Calculated properties

We ran r²SCAN on a neutral Si vacancy in monoclinic Ge2SiN4 (space group Cc, monoclinic) (28-atom cell, from the pure elements) and found that its E_form is 10.20 eV.
When trigonal CdHg5S6 (space group P31m, trigonal) is calculated with rev-vdW-DF2, the formation energy per atom is -0.30 eV per atom.
We ran MACE-MPA-0 (machine-learned potential) on trigonal InAlBAs3 (space group P3m1, trigonal) and found that its cell volume per atom is 22.3 Å3/atom.
We ran HSEsol on a nanosheet of ordered Sc2Se0.5Te2.5 and found that its CBM depth below vacuum is 4.80 eV.
When the (100) facet of tetragonal LaSi2TaO8 (space group I-4m2, tetragonal) (3.5 Å film) is calculated with GGA-PBE, the ionization potential (IP) is 6.64 eV.
When zinc-blende BP is calculated with LAK, the calculated direct gap Eg,dir is 3.789 eV. In experiments on BP (F-43m), the smallest direct gap is 4.25 eV (film, photo- and electroreflectance).
We ran GGA-PBEsol on monoclinic ordered In0.75Al0.25N (space group C2/m, monoclinic) and found that its formation energy per atom is -0.14 eV per atom.
We ran GGA-PBEsol on a neutral Mn vacancy in MgMnO3 ilmenite (40-atom cell) and found that its net spin magnetic moment per cell is 0.950 μ_B and its max. atomic spin moment ms is 2.642 μ_B.
We ran rev-vdW-DF2 on the (101) surface of tetragonal InTe (space group I4/mcm) (11.0 Å film) and found that its calculated energy gap is 0.43 eV. In the lab, bulk InTe (tetragonal TlSe-type, I4/mcm) shows a band gap of 0.4 eV (77 K, scanning tunnelling spectroscopy).
When neutral interstitial Tl in orthorhombic RbTlTe (space group Pnma, orthorhombic) (24-atom cell, from the pure elements) is calculated with GGA-PBEsol, the E_form is 1.08 eV.
We ran GGA-PBE on the (010) facet of orthorhombic Ta3CN2 (space group Amm2, orthorhombic) (18.4 Å film) and found that its density of states within about 0.2 eV of the Fermi energy is 0.349 states/eV per atom.
We ran r2SCAN+D3(BJ)-ATM on a nanosheet of rhombohedral TiGePTe2 (space group R3m, rhombohedral) (2 layers) and found that its cleavage energy Ecl is 0.35 J/m^2.
When a nanosheet of PtS2 (under +2% of biaxial strain in its plane) is calculated with GGA-PBEsol, the CBM depth below vacuum is 4.64 eV.
When the (111) surface of vacancy-ordered double perovskite Cs2SnCl6 (space group Fm-3m) (17.9 Å film) is calculated with PBE+D3, the CBM depth below vacuum is 4.24 eV.
When the (001) facet of orthorhombic CoNi2Si6 (space group Immm, orthorhombic) (17.1 Å film) is calculated with r²SCAN, the calculated energy gap is 0.00 eV.
When a Se substitutional on Bi in tetragonal CaCdBiF (space group P4/nmm, tetragonal) (1 in 8) is calculated with r²SCAN, the substitutional energy is -1.25 eV.
We ran PET-MAD-S 1.6+D3(BJ) (machine-learned potential) on monoclinic YSc2InN4 (space group C2/m, monoclinic) and found that its compression modulus is 179 GPa.
We ran GGA-PBEsol on hexagonal ZnTe (space group P6422, hexagonal) and found that its formation energy per atom is -0.27 eV per atom. Measurements on ZnTe (F-43m) find a formation enthalpy of -28.1 kcal/mol (298 K).
When the (100) surface of HfSi2 (space group Fddd) (6.3 Å film) is calculated with GGA-PBE (remark: doubtful: it includes the strain energy of another functional's geometry), the E_surf is 1.99 J/m^2.
When the (010) facet of orthorhombic Ta2O5 (space group Pmmn, orthorhombic) (19.5 Å film) is calculated with GGA-PBEsol, the CBM depth below vacuum is 4.73 eV. As measured, Ta2O5 (phase not stated) has an electron affinity of 3.3 eV.
We ran GGA-PBE on the (110) surface of MoN (space group I4/mmm) (8.0 Å film) and found that its density of states within about 0.2 eV of the Fermi energy is 0.505 states/eV per atom.
When the (100) facet of orthorhombic FeNiB2 (space group Pmn21, orthorhombic) (7.7 Å film) is calculated with GGA-PBE (remark: doubtful), the vacuum work function is 5.20 eV.
We ran r2SCAN+rVV10 on a neutral Cu-on-Al antisite in Cu2AlGaS4 (space group I-4) (32-atom cell, from the pure elements) (remark: doubtful: it includes the strain energy of another functional's geometry) and found that its E_form is 2.64 eV.
When a neutral O vacancy (site 3 of 5) in monoclinic ordered Ge0.5Si0.5O2 (space group C2, monoclinic) (36-atom cell, from the pure elements) is calculated with GGA-PBE (remark: doubtful: it includes the strain energy of another functional's geometry), the E_form is 3.36 eV.
When tetragonal ordered AlP0.8As0.2 (space group I-4, tetragonal) is calculated with SCAN, the calculated direct gap Eg,dir is 2.276 eV.
When orthorhombic IrMoO5 (space group Amm2, orthorhombic) is calculated with GGA-PBE, the a-axis length is 3.784 Å, the unit cell dimension b is 3.944 Å, the unit-cell edge length c is 12.47 Å, the ρ_calc is 6.568 g/cc, the average nearest-neighbor distance ⟨dNN⟩ is 1.897 Å and the minimum nearest-neighbour distance is 1.783 Å.
We ran GGA-PBE on a substitutional Co impurity in cubic Cu (space group Fm-3m, cubic) (1 in 27) and found that its a-axis length is 3.631 Å, its average nearest-neighbor distance at the 12-coordinate dopant site is 2.555 Å and its lattice volume change on a per-atom basis is -0.313 %.
When HfTi2GeO8 (space group Pm) is calculated with GGA-PBEsol, the formation energy per atom is -2.75 eV per atom.
We ran GGA-PBE on the (110) facet of cubic AlN (space group F-43m, cubic) (7.7 Å film) and found that its ionization potential (IP) is 5.47 eV. When AlN (P63mc) is measured, the ionisation energy is 9.5 eV (air-exposed epitaxial film, unchanged after sputter and anneal, synchrotron ARUPS).
When Sb4Se3Te3 (space group C2/m) is calculated with TPSS (remark: doubtful: it includes the strain energy of another functional's geometry), the formation energy per atom is -0.20 eV per atom.
When karrooite (MgTi2O5) is calculated with MACE-MPA-0 (machine-learned potential), the formation energy per atom is -3.16 eV per atom. In experiments on it, the formation enthalpy is -2509 kJ/mol, or -3.251 eV/atom (298 K, NIST-JANAF thermochemical tables).
When a nanosheet of monoclinic ordered MoS1.5Se0.5 (space group Cm, monoclinic) (2 layers) is calculated with r²SCAN (remark: doubtful), the CBM depth below vacuum is 4.08 eV.